Calculations on Au$_{3}$RbSe$_{2}$ [P-3m1, trigonal] with PBEsol+D3(BJ) yield a Voigt–Reuss–Hill shear modulus of 13.31 GPa, a modulus of elasticity (Hill average) of 34.65 GPa, an elastic stiffness coefficient c$_{11}$ of 51.05 GPa, an elastic stiffness coefficient c$_{12}$ of 25.84 GPa and an elastic stiffness coefficient c$_{13}$ of 22.05 GPa.
With PET-OMat-S (machine-learned potential), we obtain for RuBiO$_{3}$ [R3c, rhombohedral] a Voigt–Reuss–Hill shear modulus of 53.99 GPa, a modulus of elasticity (Hill average) of 144.0 GPa, an elastic stiffness coefficient c$_{11}$ of 267.1 GPa, an elastic stiffness coefficient c$_{12}$ of 173.2 GPa, an elastic stiffness coefficient c$_{13}$ of 103.0 GPa and an elastic stiffness coefficient c$_{33}$ of 138.0 GPa.
Calculations on ordered ZnS$_{0.5}$Te$_{0.5}$ [P3m1, trigonal] with SevenNet-0 (machine-learned potential) yield a Voigt–Reuss–Hill shear modulus of 13.74 GPa, a modulus of elasticity (Hill average) of 37.84 GPa, an elastic stiffness coefficient c$_{11}$ of 69.71 GPa, an elastic stiffness coefficient c$_{12}$ of 44.99 GPa, an elastic stiffness coefficient c$_{13}$ of 35.79 GPa and an elastic stiffness coefficient c$_{33}$ of 89.26 GPa.
Calculations on ordered Ga$_{0.25}$Al$_{0.75}$As$_{0.75}$Sb$_{0.25}$ [R3m, rhombohedral] with PBEsol yield a Voigt–Reuss–Hill shear modulus of 36.20 GPa, a modulus of elasticity (Hill average) of 91.62 GPa, an elastic stiffness coefficient c$_{11}$ of 119.4 GPa, an elastic stiffness coefficient c$_{12}$ of 39.83 GPa and an elastic stiffness coefficient c$_{13}$ of 34.23 GPa.
Calculations on SnPbNSb [P3m1, trigonal] with PET-OMat-S (machine-learned potential) yield a Voigt–Reuss–Hill shear modulus of 8.01 GPa, a modulus of elasticity (Hill average) of 22.47 GPa, an elastic stiffness coefficient c$_{11}$ of 78.77 GPa, an elastic stiffness coefficient c$_{12}$ of 40.08 GPa, an elastic stiffness coefficient c$_{13}$ of 14.48 GPa and an elastic stiffness coefficient c$_{33}$ of 59.98 GPa.
With PBE+D3(BJ), we obtain for CdI2-type MgBr$_{2}$ a Voigt–Reuss–Hill shear modulus of 11.52 GPa, a modulus of elasticity (Hill average) of 28.96 GPa, an elastic stiffness coefficient c$_{11}$ of 60.92 GPa, an elastic stiffness coefficient c$_{12}$ of 16.37 GPa and an elastic stiffness coefficient c$_{13}$ of 6.71 GPa.
Calculations on ordered InP$_{0.5}$Sb$_{0.5}$ [P-4m2, tetragonal] with MACE-MPA-0+D3(BJ) (machine-learned potential) yield a Voigt–Reuss–Hill shear modulus of 18.45 GPa, a modulus of elasticity (Hill average) of 49.66 GPa, an elastic stiffness coefficient c$_{11}$ of 84.09 GPa, an elastic stiffness coefficient c$_{12}$ of 33.84 GPa, an elastic stiffness coefficient c$_{13}$ of 45.81 GPa and an elastic stiffness coefficient c$_{33}$ of 64.57 GPa.
With PET-OMat-S (machine-learned potential), we obtain for Ti$_{2}$CoRuSi$_{8}$ [P2/m, monoclinic] a Voigt–Reuss–Hill shear modulus of 63.37 GPa, a modulus of elasticity (Hill average) of 163.2 GPa, a VRH Poisson's ratio of 0.288, a longitudinal acoustic velocity (polycrystalline average) of 6.976 km/s, an aggregate shear-wave velocity V$_{S}$ of 3.809 km/s and a Θ$_{D}$ (elastic) of 510.3 K.
Calculations on cubic PbTiO3 [Pm-3m] with PBEsol yield a Voigt–Reuss–Hill shear modulus of 98.88 GPa, a modulus of elasticity (Hill average) of 252.8 GPa, an elastic stiffness coefficient c$_{11}$ of 318.3 GPa, an elastic stiffness coefficient c$_{12}$ of 126.0 GPa and an elastic stiffness coefficient c$_{44}$ of 100.7 GPa. Experimentally, it has a C11 of 234 GPa (cubic paraelectric, 783 K) and a C44 of 62 GPa (cubic paraelectric, 783 K). Experimentally, PbTiO3 (P4mm) has a Young's modulus of 81 GPa (298 K).
Calculations on AlTlSb$_{2}$ [P-4m2, tetragonal] with PBEsol yield a Voigt–Reuss–Hill shear modulus of 20.86 GPa, a modulus of elasticity (Hill average) of 54.02 GPa, an elastic stiffness coefficient c$_{11}$ of 76.08 GPa, an elastic stiffness coefficient c$_{12}$ of 23.18 GPa, an elastic stiffness coefficient c$_{13}$ of 34.11 GPa and an elastic stiffness coefficient c$_{33}$ of 60.40 GPa.
Calculations on CuAg$_{5}$Sb$_{2}$ [Pm, monoclinic] with PET-MAD-S 1.6 (machine-learned potential) yield a Voigt–Reuss–Hill shear modulus of 13.63 GPa and a modulus of elasticity (Hill average) of 38.85 GPa.
With vdW-DF, we obtain for CaAl2Si2-type BaCd2As2 [P-3m1] a Voigt–Reuss–Hill shear modulus of 23.54 GPa, a modulus of elasticity (Hill average) of 59.11 GPa, an elastic stiffness coefficient c$_{11}$ of 74.89 GPa, an elastic stiffness coefficient c$_{12}$ of 23.79 GPa, an elastic stiffness coefficient c$_{13}$ of 23.81 GPa and an elastic stiffness coefficient c$_{33}$ of 70.25 GPa.
With rigid-ion Morse (force field), we obtain for ordered Mg$_{0.5}$Zn$_{0.5}$O [Pmn2$_{1}$, orthorhombic] a Voigt–Reuss–Hill shear modulus of 34.21 GPa and a modulus of elasticity (Hill average) of 94.58 GPa.
With PET-OMat-S (machine-learned potential), we obtain for RuCo [P4/nmm, tetragonal] a Voigt–Reuss–Hill shear modulus of 129.2 GPa, a modulus of elasticity (Hill average) of 319.5 GPa, an elastic stiffness coefficient c$_{11}$ of 392.4 GPa, an elastic stiffness coefficient c$_{12}$ of 57.55 GPa, an elastic stiffness coefficient c$_{13}$ of 159.5 GPa and an elastic stiffness coefficient c$_{33}$ of 284.6 GPa.
With SevenNet-0 (machine-learned potential), we obtain for Sn$_{2}$Mg$_{5}$O$_{7}$ [C2/m, monoclinic] a Voigt–Reuss–Hill shear modulus of 38.95 GPa, a modulus of elasticity (Hill average) of 97.15 GPa, a VRH Poisson's ratio of 0.247, a longitudinal acoustic velocity (polycrystalline average) of 5.184 km/s, an aggregate shear-wave velocity V$_{S}$ of 3.004 km/s and a Θ$_{D}$ (elastic) of 422.7 K.
Calculations on TaScO$_{4}$ [Pnc2, orthorhombic] with MACE-MPA-0 (machine-learned potential) yield a Voigt–Reuss–Hill shear modulus of 70.26 GPa and a modulus of elasticity (Hill average) of 184.0 GPa.
Calculations on Ga4Al2P3As3 [P3m1] with GFN1-xTB (tight binding) yield a Voigt–Reuss–Hill shear modulus of 31.23 GPa, a modulus of elasticity (Hill average) of 79.55 GPa, an elastic stiffness coefficient c$_{11}$ of 106.3 GPa, an elastic stiffness coefficient c$_{12}$ of 43.14 GPa, an elastic stiffness coefficient c$_{13}$ of 25.22 GPa and an elastic stiffness coefficient c$_{33}$ of 127.4 GPa.
Calculations on NbTaN [P4/nmm, tetragonal] with SevenNet-0 (machine-learned potential) yield a Voigt–Reuss–Hill shear modulus of 46.56 GPa, a modulus of elasticity (Hill average) of 127.9 GPa, an elastic stiffness coefficient c$_{11}$ of 318.5 GPa, an elastic stiffness coefficient c$_{12}$ of 223.6 GPa, an elastic stiffness coefficient c$_{13}$ of 159.6 GPa and an elastic stiffness coefficient c$_{33}$ of 136.5 GPa.
With Stillinger-Weber (force field), we obtain for ordered Cd$_{0.25}$Hg$_{0.25}$Zn$_{0.5}$Te [P3m1, trigonal] a Voigt–Reuss–Hill shear modulus of 19.01 GPa, a modulus of elasticity (Hill average) of 50.43 GPa, an elastic stiffness coefficient c$_{11}$ of 80.51 GPa, an elastic stiffness coefficient c$_{12}$ of 37.82 GPa, an elastic stiffness coefficient c$_{13}$ of 31.97 GPa and an elastic stiffness coefficient c$_{33}$ of 72.36 GPa.
Calculations on CuZrP [P-62m, hexagonal] with SevenNet-l3i5 (machine-learned potential) yield a Voigt–Reuss–Hill shear modulus of 44.77 GPa, a modulus of elasticity (Hill average) of 121.3 GPa, an elastic stiffness coefficient c$_{11}$ of 167.4 GPa, an elastic stiffness coefficient c$_{12}$ of 101.5 GPa, an elastic stiffness coefficient c$_{13}$ of 126.9 GPa and an elastic stiffness coefficient c$_{33}$ of 243.8 GPa.
Calculations on LaMg$_{2}$Te$_{3}$F [P-6m2, hexagonal] with PET-MAD-S 1.6 (machine-learned potential) yield a Voigt–Reuss–Hill shear modulus of 30.26 GPa, a modulus of elasticity (Hill average) of 76.98 GPa, an elastic stiffness coefficient c$_{11}$ of 108.7 GPa, an elastic stiffness coefficient c$_{12}$ of 45.61 GPa, an elastic stiffness coefficient c$_{13}$ of 26.92 GPa and an elastic stiffness coefficient c$_{33}$ of 94.59 GPa.
Calculations on diamond-cubic Ge [Fd-3m] with GFN1-xTB (tight binding) yield a Voigt–Reuss–Hill shear modulus of 33.75 GPa, a modulus of elasticity (Hill average) of 87.14 GPa, an elastic stiffness coefficient c$_{11}$ of 104.9 GPa, an elastic stiffness coefficient c$_{12}$ of 51.69 GPa, an elastic stiffness coefficient c$_{44}$ of 39.58 GPa and a VRH Poisson's ratio of 0.291. As measured, it has a shear modulus of 56.4 GPa (isotropic-solid value), a Young's modulus of 131.6 GPa (isotropic aggregate from single-crystal elastic data), a C11 of 129.8 GPa (single crystal, 298 K), a C12 of 48 GPa (single crystal, 300 K), a C44 of 67 GPa (diamond, single crystal) and a Poisson's ratio of 0.278 (diamond cubic, 125 to 375 K).
With SevenNet-l3i5 (machine-learned potential), we obtain for Li$_{2}$SbNbS$_{6}$ [R-3, rhombohedral] a Voigt–Reuss–Hill shear modulus of 16.88 GPa, a modulus of elasticity (Hill average) of 43.47 GPa, an elastic stiffness coefficient c$_{11}$ of 53.87 GPa, an elastic stiffness coefficient c$_{12}$ of 18.56 GPa, an elastic stiffness coefficient c$_{13}$ of 26.43 GPa and an elastic stiffness coefficient c$_{33}$ of 58.42 GPa.
Calculations on ordered MgS$_{0.5}$Te$_{0.5}$ [P3m1, trigonal] with PBEsol yield a Voigt–Reuss–Hill shear modulus of 13.69 GPa, a modulus of elasticity (Hill average) of 37.19 GPa, an elastic stiffness coefficient c$_{11}$ of 64.91 GPa, an elastic stiffness coefficient c$_{12}$ of 36.23 GPa and an elastic stiffness coefficient c$_{13}$ of 31.85 GPa.
Calculations on ordered Zn$_{0.5}$Hg$_{0.5}$S [P3m1, trigonal] (on the lattice of CdHgS2) with optB88-vdW yield a Voigt–Reuss–Hill shear modulus of 17.13 GPa, a modulus of elasticity (Hill average) of 43.59 GPa, an elastic stiffness coefficient c$_{11}$ of 52.07 GPa, an elastic stiffness coefficient c$_{12}$ of 21.57 GPa and an elastic stiffness coefficient c$_{13}$ of 16.68 GPa.
With rigid-ion Morse (force field), we obtain for Li$_{8}$GeO$_{6}$ [R-3, rhombohedral] a Voigt–Reuss–Hill shear modulus of 41.32 GPa, a modulus of elasticity (Hill average) of 113.1 GPa, an elastic stiffness coefficient c$_{11}$ of 187.7 GPa, an elastic stiffness coefficient c$_{12}$ of 130.0 GPa, an elastic stiffness coefficient c$_{13}$ of 96.93 GPa and an elastic stiffness coefficient c$_{33}$ of 272.2 GPa.
With PET-OMAD-S (machine-learned potential), we obtain for Ca$_{3}$Na$_{2}$Te$_{4}$ [P-43m, cubic] a Voigt–Reuss–Hill shear modulus of 4.66 GPa, a modulus of elasticity (Hill average) of 12.88 GPa, an elastic stiffness coefficient c$_{11}$ of 26.04 GPa, an elastic stiffness coefficient c$_{12}$ of 14.43 GPa and an elastic stiffness coefficient c$_{44}$ of 4.02 GPa.
Calculations on In$_{2}$CO [R3m, rhombohedral] with SevenNet-l3i5 (machine-learned potential) yield a Voigt–Reuss–Hill shear modulus of 43.16 GPa, a modulus of elasticity (Hill average) of 113.0 GPa, an elastic stiffness coefficient c$_{11}$ of 185.5 GPa, an elastic stiffness coefficient c$_{12}$ of 86.93 GPa, an elastic stiffness coefficient c$_{13}$ of 52.27 GPa and an elastic stiffness coefficient c$_{33}$ of 147.4 GPa.
Calculations on VTa$_{2}$CN$_{2}$ [Amm2, orthorhombic] with PET-MAD-S 1.6 (machine-learned potential) yield a Voigt–Reuss–Hill shear modulus of 182.9 GPa and a modulus of elasticity (Hill average) of 455.5 GPa.
With r2SCAN, we obtain for ordered Sn$_{0.5}$Ge$_{0.5}$ [P6$_{3}$mc, hexagonal] a Voigt–Reuss–Hill shear modulus of 36.15 GPa, a modulus of elasticity (Hill average) of 89.03 GPa, an elastic stiffness coefficient c$_{11}$ of 107.9 GPa, an elastic stiffness coefficient c$_{12}$ of 33.67 GPa, an elastic stiffness coefficient c$_{13}$ of 21.87 GPa and an elastic stiffness coefficient c$_{33}$ of 126.7 GPa.
With GFN1-xTB (tight binding), we obtain for zinc-blende GaN [F-43m, cubic] a Voigt–Reuss–Hill shear modulus of 54.43 GPa, a modulus of elasticity (Hill average) of 137.6 GPa, an elastic stiffness coefficient c$_{11}$ of 147.3 GPa, an elastic stiffness coefficient c$_{12}$ of 72.25 GPa, an elastic stiffness coefficient c$_{44}$ of 69.85 GPa and a VRH Poisson's ratio of 0.264. In the lab, it shows a C11 of 285 GPa (4.7 K, picosecond acoustics). In the lab, GaN (F-43m) shows a Young's modulus of 293 GPa (film, Berkovich nanoindentation), a C12 of 149 GPa (film, 515 nm, 295 K, surface Brillouin scattering) and a C44 of 157.7 GPa (film, 515 nm, 295 K, surface Brillouin scattering). In the lab, GaN (P63mc) shows a shear modulus of 123 GPa (isotropic average of measured elastic constants) and a Poisson's ratio of 0.183 (298 K).
With PET-OMat-S (machine-learned potential), we obtain for Co$_{2}$Rh [C2/m, monoclinic] a Voigt–Reuss–Hill shear modulus of 90.34 GPa, a modulus of elasticity (Hill average) of 212.1 GPa, a VRH Poisson's ratio of 0.174, a longitudinal acoustic velocity (polycrystalline average) of 4.754 km/s, an aggregate shear-wave velocity V$_{S}$ of 2.987 km/s and a Θ$_{D}$ (elastic) of 426.8 K.